Compound  Symmetry  System  Theory  Remark  Result  measured
AlB2-type chromium diboride  -  -  r²SCAN  -  formation energy from the elements -0.35 eV atom⁻¹  formation enthalpy -119.4 kJ/mol (298 K, solute-solvent drop calorimetry)
Sr2MgPd4Si3  P-4m2  -  r²SCAN  -  volume 19.1 Å3/atom  -
pyrochlore thulium titanate  -  -  HSE06  4f levels left out  computed bandgap energy 4.41 eV  -
FeIr3Al4  I4/mmm  -  r²SCAN  -  n(Fe 3d) per atom summed over filled states 7.2; Fe 3d-band center vs. E_F (occupied states) -1.19 eV; n(Ir 5d) per atom summed over filled states 8.2; Ir 5d-band center vs. E_F (occupied states) -3.53 eV; n(Al 3p) per atom summed over filled states 2.2; Al 3p-band center vs. E_F (occupied states) -4.73 eV  -
SrMg3Zn3  P6_3/m  -  r²SCAN  -  maximum ρλ over the transport axes 17.0 ×10⁻¹⁶ Ω m²  -
Rb2Mg2BiAs  P4mm  -  r2SCAN+rVV10  -  ΔE(VB1–VB2) 0.00 eV  -
SrScGa4  P6/mmm  -  r²SCAN  -  ħω_p (intraband, unscreened) 3.48 eV; smallest principal value of unscreened ħω_p 1.46 eV; energy of the lowest plasmon mode 13.09 eV; localized surface plasmon resonance quality factor −ε_1/ε_2 at 633 nm 0.04; solar absorptivity of the opaque material 50 %; visible light transmittance of a 10 nm film 35 %  -
YIn2IO8  Cmmm  -  r²SCAN  -  energy above the hull (EAH) 63 meV per atom; cohesive energy per atom 4.40 eV atom⁻¹; volumetric mass density 6.07 g/cm3; ΔE_f with SOC -1.651 eV atom⁻¹  -
RbMgAcBr6  P-31c  -  r2SCAN+rVV10  -  computed min. direct gap (incl. SOC) 4.83 eV  -
Mg3Pd4Zn  I4/mmm  -  r²SCAN  -  mean Mg Bader volume 5.4 Å^3; mean Pd Bader volume 23.1 Å^3; mean Zn Bader volume 12.8 Å^3  -
C10H12Cl2N2  P2_1/c  -  r2SCAN+rVV10  -  conduction-band density-of-states effective mass 9.0 m_0; conduction-band effective DOS at room temperature 6.8e+20 cm^-3; energy distance from the lowest conduction band to the next 0.00 eV; hole effective mass m_h* 3.9 m_0; effective hole mass for density of states calculations 9.9 m_0; hole effective density of states (Nv) at room temperature 7.9e+20 cm^-3  -
RbSr2OsO5  Immm  -  r²SCAN  -  site-averaged Os spin moment (incl. induced contributions) 2.64 μ_B  -
Sc3PtGa2AlGe2  Amm2  -  r²SCAN  metallic, and in good metals electrons carry most of the heat  B/G 1.81; longitudinal sound velocity v_L 5.28 km/s; shear sound velocity 2.98 km/s; average sound velocity 3.32 km/s; Debye temp. 381 K; amorphous limit of the lattice thermal conductivity 0.93 W/m-K  -
Ca2MgCrN4  Pmn2_1  -  r²SCAN  -  average Bader charge of Ca 1.48 e; average Bader charge of Mg 1.69 e; average Bader charge of Cr 1.83 e; average Bader charge of N -1.62 e  -
La6NiOs2Br3  C2/m  -  r2SCAN+rVV10  -  orbital-resolved DOS at E_F for La 5d (eV⁻¹ per La atom) 0.47; orbital-resolved DOS at E_F for La 4f (eV⁻¹ per La atom) 0.039; orbital-resolved DOS at E_F for Ni 3d (eV⁻¹ per Ni atom) 0.082; orbital-resolved DOS at E_F for Os 5d (eV⁻¹ per Os atom) 0.083; orbital-resolved DOS at E_F for Br 4p (eV⁻¹ per Br atom) 0.033  -
Na2InCrF8  Cmmm  -  r2SCAN+U  -  In quadrupolar coupling magnitude 296 MHz; In NQR frequency ν_NQR (highest line) 46.0 MHz; EFG V_zz (Cr) -6.98 ×10²¹ V/m²; quadrupole asymmetry parameter for chromium 0.27; Cr quadrupolar coupling magnitude 25.3 MHz; Cr NQR frequency ν_NQR (highest line) 12.8 MHz  -
MgRhAg  P3m1  -  r²SCAN  -  ħω_p (intraband, unscreened) 4.36 eV; smallest principal value of unscreened ħω_p 4.07 eV; localized surface plasmon resonance quality factor −ε_1/ε_2 at 633 nm 0.16; solar absorptivity of the opaque material 41 %; visible light transmittance of a 10 nm film 25 %; width of the photon-energy range with hyperbolic dispersion 0.00 eV  -
Sr2Sn(Se4)(OH)6·6H2O  P-1  -  r2SCAN+rVV10  -  C24 -2.3 GPa; C25 -2.4 GPa; C26 0.3 GPa; C34 0.6 GPa; C35 -3.6 GPa; C36 2.0 GPa  -
Ca2Zn2Sn3  Cmcm  119Sn Mössbauer spectrum  r²SCAN  -  mean IS (vs. CaSnO3 or SnO2) 1.96 mm/s  -
Li2InAlF6  Imm2  -  r²SCAN  -  conduction-band density-of-states effective mass 1.8 m_0; conduction-band effective DOS at room temperature 5.9e+19 cm^-3; energy distance from the lowest conduction band to the next 1.71 eV; hole effective mass m_h* 2.1 m_0; effective hole mass for density of states calculations 8.1 m_0; hole effective density of states (Nv) at room temperature 5.8e+20 cm^-3  -
eta-MgZn2  -  -  r²SCAN  -  average Bader charge of Mg 1.56 e; average Bader charge of Zn -0.78 e  -
Ca3VBr8  R-3m  -  HSE06  -  computed lowest direct bandgap 4.17 eV  -
C18H17NO4  P21  -  r2SCAN+rVV10 shifted to the HSE06 gap  -  principal refractive index at 589 nm (axis inclined 42° to c) 1.76; RI at 589 nm (vibration direction 44° from a) 1.87; refractive index at 589 nm for light polarized along b 2.02  -
NH4Fe(SO4)2  R3  -  r2SCAN+U+rVV10  -  average Bader charge of N -1.15 e; average Bader charge of H 0.50 e; average Bader charge of Fe 2.08 e; average Bader charge of S 4.10 e; average Bader charge of O -1.39 e  -
TbHI2  R3m  -  r2SCAN+rVV10  -  in-plane (ab) hole effective mass 1.3 m_0; c-axis hole mass m_h,c 0.79 m_0  -
Y4Rh2Pt  R-3m  -  r²SCAN  -  ħω_p (intraband, unscreened) 4.01 eV; smallest principal value of unscreened ħω_p 3.84 eV; energy of the lowest plasmon mode 11.03 eV; localized surface plasmon resonance quality factor −ε_1/ε_2 at 633 nm 0.14; solar absorptivity of the opaque material 44 %; visible light transmittance of a 10 nm film 32 %  -
Cu6As  R-3m  -  r²SCAN  -  average Bader charge of Cu 0.07 e; average Bader charge of As -0.44 e  -
Ti6CO2  Pnnm  -  r²SCAN  -  plasma frequency ω_p 2.16 eV; v_F,rms 1.81 ×10⁵ m/s; ρλ 20.9 ×10⁻¹⁶ Ω m²; smallest intraband plasma frequency 1.76 eV; maximum plasma frequency 2.42 eV; ρλ along the most favorable axis 16.4 ×10⁻¹⁶ Ω m²  -
Cs2HgSBr6  I4/mmm  -  r2SCAN+rVV10  -  in-plane electron effective mass m*_ab 1.1 m_0; electron effective mass along c 0.23 m_0  -
ZrRh2Zn  P4/mmm  -  r²SCAN  -  maximum ρλ over the transport axes 34.9 ×10⁻¹⁶ Ω m²  -
La3ZnAlS7  P6_3  -  HSE06  -  computed bandgap energy 3.32 eV  -
TaPt14Cu  P4/mmm  -  r²SCAN  -  density of states at the Fermi level with spin-orbit coupling 1.03 per eV per atom; binding energy per atom relative to free atoms (SOC included) 5.45 eV atom⁻¹  -